Simulation summary

DFT-LDA gives CsRbAuCl (space group No. 216) (remark: doubtful: it includes the strain energy of another functional's geometry) a formation energy of -1.06 eV/atom.
DFT-LDA gives MgHg₄Se₅ (space group No. 82) (remark: doubtful: it includes the strain energy of another functional's geometry) a formation energy of -0.40 eV/atom.
EAM (force field) gives hcp Al (+1.6% uniaxial strain along [0001]) a volume of 17.1 Å³/atom. In experiments on unstrained Al (Fm-3m), the volume is 16.60 Å³/atom (diffraction).
TASK gives LaYCu₂O₂Te₂ (space group No. 99) (remark: doubtful) an electron effective mass of 0.45 m_e.
rev-vdW-DF2 predicts that LaHfPt₂Ge₂ (space group No. 164) has a formation energy of -1.02 eV/atom.
PBEsol+DMFT predicts that ScMn₅ (space group No. 216) (remark: not the ground state) has a largest lasting moment of a d shell in the paramagnet of 3.846 μB and a largest instantaneous moment of a d shell of 3.937 μB.
r2SCAN meta-GGA gives Li₂GeSSe₂ (space group No. 36) a calculated smallest direct gap of 2.308 eV.
HSE06 hybrid DFT predicts that BN (space group No. 216) has a calculated smallest direct gap of 10.52 eV. Measurements on BN (hexagonal (h-BN), P63/mmc) find a smallest direct gap of 6.4 eV (film, 300 K, photocurrent spectroscopy).